Calculated properties

## AlCu in R-3m, No. 166, +0.8% biaxial strain in the (10-10) plane
DFT (PBE) results
lattice parameter c: 12.46 angstrom
crystallographic density Dx: 5.406 g/cm³
⟨dNN⟩: 2.613 angstrom
distance from aluminum to the closest atom in its first coordination shell: 2.613 angstrom
maximum distance from Al to its first-shell neighbors: 2.804 angstrom
ε⊥ (normal to the (10-10) plane): -0.911 %
experiment: unstrained AlCu (η, C2/m): density 5.31 g/cm³

## Ge2V2Te5 in P-3m1, P-3m1 order with 0% unlike pairs
HSEsol results
magnetic moment: 0.56 μ_B/atom

## RbLaS2 in R-3m, No. 166, +2.4% biaxial strain in the (10-10) plane, other dimensions held
DFT (PBEsol) results
remark: without LO-TO splitting
highest-frequency Γ mode without LO–TO splitting: 229 cm⁻¹

## RbLaAu4O8 in I-4, No. 82, -2.4% biaxial strain in the (001) plane
DFT (PBEsol) results
remark: doubtful: the k-points may have missed a band edge, or a crossing of bands
CBM effective mass: 1.33 m_0

## TiMoN2 in C2/m, No. 12
PET-MAD-S 1.6 (machine-learned potential) results
bulk modulus B0: 266 GPa

## PbZrO3 (lead zirconate) in Cmcm, No. 63
r2SCAN meta-GGA results
unit-cell parameter a: 8.209 angstrom
cell length b: 8.313 angstrom
lattice parameter c: 8.307 angstrom
crystallographic density Dx: 8.117 g/cm³
⟨dNN⟩: 2.192 angstrom
distance from lead to the closest atom in its first coordination shell: 2.489 angstrom
experiment: PbZrO3 (Pbam): density 8.3 g/cm³

## WMoNi5Ir in Amm2, No. 38
PET-OMat-S (machine-learned potential) results
remark: without LO-TO splitting
highest-frequency Γ mode without LO–TO splitting: 255 cm⁻¹

## ZnSnO2 in P4/nmm, No. 129
PBE+D3(BJ) results
heat of formation: -1.21 eV per atom

## Fe2GaO4 in Imma, No. 74, +2.4% biaxial strain in the (001) plane
DFT (PBE) results
maximum distance from O to its first-shell neighbors: 2.104 angstrom
ε⊥ (normal to the (001) plane): -2.841 %

## VMoZn6 in P4/mmm, No. 123, +0.8% biaxial strain in the (100) plane
vdW-DF results
atomic volume: 14.8 Å^3/atom

## CuInPI in I212121, -3% biaxial strain in the (100) plane
DFT (PBEsol) results
strain energy: 8.277 meV/atom
mean in-plane normal stress in the tension-positive convention: -1.697 GPa

## Ca2TiNiO6 in P4/mmm
PET-OMat-S (machine-learned potential) results
C44: 75.99 GPa
νH: 0.241
polycrystalline longitudinal sound velocity: 7.746 km s⁻¹
transverse elastic wave velocity in the polycrystal: 4.525 km s⁻¹
Debye temperature from elastic constants: 669.2 K

## NiCuAl in P3m1, No. 156
DFT (PBEsol) results
crystallographic density Dx: 6.875 g/cm³
⟨dNN⟩: 2.458 angstrom
unit-cell parameter a: 2.643 angstrom
lattice parameter c: 5.958 angstrom
average distance from the Ni site to its 12 nearest neighbors: 2.557 angstrom

## rutile hafnium oxide
B3LYP results
calculated lowest direct band-gap energy E_dir: 5.945 eV
experiment: HfO2 (monoclinic, P21/c): smallest direct gap 5.61 eV (powder, 300 K, diffuse reflectance)

## SrFe2Bi2 in Pm, No. 6
DFT (PBE) results
magnetic moment: 0.00 μ_B/atom

## B20 manganese monosilicide in P213, No. 198, +0.8% uniaxial strain along [111]
DFT (PBEsol) results
atomic volume: 11.2 Å^3/atom
experiment: unstrained MnSi (P213): volume 11.82 Å³/atom (diffraction)

## Co2PdGe in Fm-3m, No. 225
DFT (PBEsol) results
crystallographic density Dx: 10.03 g/cm³
⟨dNN⟩: 2.518 angstrom
unit-cell parameter a: 5.815 angstrom
average distance from the Pd site to its 8 nearest neighbors: 2.518 angstrom

## Au3Cu5In8 in P-3m1, No. 164
DFT (PBEsol) results
crystallographic density Dx: 9.684 g/cm³
⟨dNN⟩: 2.621 angstrom
unit-cell parameter a: 4.195 angstrom
lattice parameter c: 20.56 angstrom
average distance from the In site to its 6 nearest neighbors: 2.744 angstrom

## HfTiN2 in P-6m2, No. 187
DFT (PBE) results
remark: doubtful
mean magnitude of the group velocity on the Fermi surface: 4.036 10⁵ m/s

## W2Se3Te, 2D sheet
HSE06@PBE results
remark: doubtful
CBM depth below vacuum: 3.31 eV

## Mg2Cd2P2BrCl in C2
HSE06@PBE results
calculated E_gap: 2.39 eV

## WMoS2Se2 in Pm, No. 6
PBE0 results
calculated E_gap: 1.98 eV
experiment: WMoS2Se2 (alloy, P63/mmc): optical gap 1.74 eV (nanostructure, UV-Vis absorbance)

## WO3 (tungsten trioxide) in Pm-3m, No. 221, -0.5% uniaxial strain along [110]
DFT (PBEsol) results
remark: without LO-TO splitting
highest-frequency Γ mode without LO–TO splitting: 572 cm⁻¹

## Mn (manganese) in Fm-3m, No. 225, started as Fmmm
DFT (PBE) results
atomic volume: 10.7 Å^3/atom
experiment: Mn (I-43m): volume 12.21 Å³/atom (298 K, diffraction)